Calculated properties

rhombohedral Be2Mg2Se3Te [#160], +1% [1-100] uniaxial strain | LDA | atomic volume 22 A^3/atom
NbZn2Si [P4/mmm] | HSE (remark: doubtful: it includes the strain energy of another functional's geometry) | formation energy per atom -0.2 eV/atom
hexagonal close-packed Al | vdW-DF2 | lowest q = 0 optical phonon frequency ν_opt (minus sign if imaginary) 118.3 cm-1
tetragonal HfMo5 [#123] | BEEF-vdW | electronic density of states near the Fermi level (within about 0.2 eV) 0.556 states/eV per atom
tetragonal K2TlTaSe4 [#121], ε_biax = -1.2% in the (001) plane | r2SCAN+D3(BJ)+SOC | strain energy Es 1.346 meV per atom | average in-plane normal stress (+ tensile, − compressive) -0.596 GPa
monoclinic LiHg2TlSe2S2 [#5] | AM05 (remark: doubtful: it includes the strain energy of another functional's geometry) | formation energy per atom -0.4 eV/atom
monoclinic In2PbBr2I2 [#12], ε_biax = +0.8% in the (100) plane | GGA-PBEsol | lowest q = 0 optical phonon frequency ν_opt (minus sign if imaginary) 26.67 cm-1 | one-third of the trace of the high-frequency dielectric tensor 7.249 | directionally averaged long-wavelength refractive index 2.692
monoclinic ZrTiTe4Br4 [#5] | BEEF-vdW (remark: without LO-TO splitting) | ω_max(Γ) 243 cm-1
monoclinic ordered Ge0.5Si1.5C3 [#8] | PET-OMAD-S (machine-learned potential) (remark: without LO-TO splitting) | ω_max(Γ) 1038 cm-1
cubic VAg3 [#221], in the unit cell of VPd3 | r2SCAN+rVV10 | calculated energy gap 0.0 eV
triclinic Nb2O2IBr3 [#1], +2% [010] uniaxial strain | mTASK | calculated smallest direct gap 1.548 eV
tetragonal YCo2Si2 [#139], in the unit cell of CaCo2Si2 | HSE | calculated energy gap 0.0 eV
Sr2Bi2Se7 [Imma] | r2SCAN+D3(BJ) | electronic density of states near the Fermi level (within about 0.4 eV) 0.283 states/eV per atom
cubic K2NaAs [#216] | GGA-PBEsol | reciprocal of the direction-averaged inverse hole effective mass 0.280 m0 | GH 7.77 GPa | VRH-averaged elastic modulus E 20.47 GPa | elastic stiffness coefficient c11 26.98 GPa | elastic stiffness coefficient c12 14.45 GPa
W3Ru [Immm] | GGA-PBEsol | lowest q = 0 optical phonon frequency ν_opt (minus sign if imaginary) 95.91 cm-1
hexagonal RuGe [#191] | HSE | calculated energy gap 0.0 eV; vs observed: RuGe (B20 cubic, P213): band gap 0.15 eV (ceramic, electrical resistivity)
Nb4Rh4Sn3Sb [P-43m], +1% biaxial strain in the (111) plane, other dimensions held | GGA-PBEsol | electronic density of states near the Fermi level (within about 0.4 eV) 0.883 states/eV per atom | strain energy Es 4.579 meV per atom | average in-plane normal stress (+ tensile, − compressive) 3.699 GPa
tetragonal ordered Mg0.25Zn0.75Se [#115], in the unit cell of MgZn3S4 | PBEsol0 | calculated smallest direct gap 3.834 eV
hexagonal La2CuAgGe2 [#187] | r²SCAN | electronic density of states near the Fermi level (within about 0.2 eV) 0.253 states/eV per atom | direction-averaged Drude plasma frequency 1.870 eV | unscreened plasma energy in the basal plane 2.204 eV | bare c-axis plasma frequency ωp,c 0.877 eV | directionally averaged resistivity–mean free path product 72.11 10⁻¹⁶ Ω m² | basal-plane resistivity scaling figure of merit (ρ0λ) 54.19 10⁻¹⁶ Ω m²
rhombohedral Ag2ZrCl6 [#148], ε_biax = -2% in the (0001) plane | rVV10 | strain energy Es 2.482 meV per atom | average in-plane normal stress (+ tensile, − compressive) -0.813 GPa
monoclinic La2AgAuIn2Ga4 [#5], ε_biax = +1.6% in the (001) plane | r²SCAN (remark: without LO-TO splitting) | ω_max(Γ) 213 cm-1
wolframite-type ScTaO4, -1% [010] uniaxial strain | HSE | calculated energy gap 5.8 eV
trigonal In3AlN3As [#156] | HSE (remark: without LO-TO splitting) | ω_max(Γ) 705 cm-1
cubic Ta3VC4 [#221] | HISS | K0 365 GPa